Computed values

Nb2AsP (space group Imm2), (010) facet, film thickness 3.4 Å / DFT (PBEsol) / average nearest-neighbor distance 2.430 Å / slab thickness between the outermost nuclei 4.788 Å / shortest interatomic distance d_min 2.393 Å
KHS (space group P21/m), (110) facet, film thickness 9.5 Å / PBE+D3 (remark: doubtful: it includes the strain energy of another functional's geometry) / γ_surf 0.22 J m-2
NaCl-type GdN, (001) facet, film thickness 14.8 Å / DFT (PBEsol) / γ_surf 1.00 J m-2
δ′-Ti2N, (001) facet, film thickness 6.7 Å / BLYP (remark: doubtful: it includes the strain energy of another functional's geometry) / γ_surf 1.45 J m-2
delafossite PdCoO2 (space group R-3m), (11-20) facet, film thickness 5.6 Å / DFT (PBEsol) / electron work function 4.80 eV; vs experiment: PdCoO2 (R-3m): work function = 7.8 eV (single crystal, (0001) face, scanning tunnelling microscopy)
CdHgZnTe3 (space group P1) / DFT (PBEsol) / unit-cell parameter a 7.755 Å / b lattice parameter 7.767 Å / c lattice constant 7.787 Å
rhombohedral BN, nanosheet, thickness of 4 layers / optB86b-vdW (remark: doubtful) / VBM depth below vacuum 5.60 eV
spinel ZnIn2O4 (space group Fd-3m), Ge substituting for In, 25% Ge / DFT (LDA) / calculated widest gap in the density of states around E_F 0.929 eV / calculated HOMO-LUMO energy gap ΔE_HL 0.000 eV
L10 NiFe (space group P4/mmm) / DFT (PBE) / net magnetization 1.58 μB/atom; vs experiment: Fe0.5Ni0.5 (alloy, Fm-3m): saturation moment per atom = 1.56 μB (single crystal, 300 K, disordered, volume magnetization)
Ni2GeSi (space group Pmc21), (010) facet, film thickness 11.5 Å / DFT (PBE) / electron work function 4.37 eV
Na2MnCl4 (space group Pbam), (010) facet, film thickness 18.1 Å / DFT (PBE) / VBM depth below vacuum 5.48 eV
Na2Li4CdCl8 (space group I4/mmm) / SevenNet-0+D3(BJ) (machine-learned potential) / incompressibility 30 GPa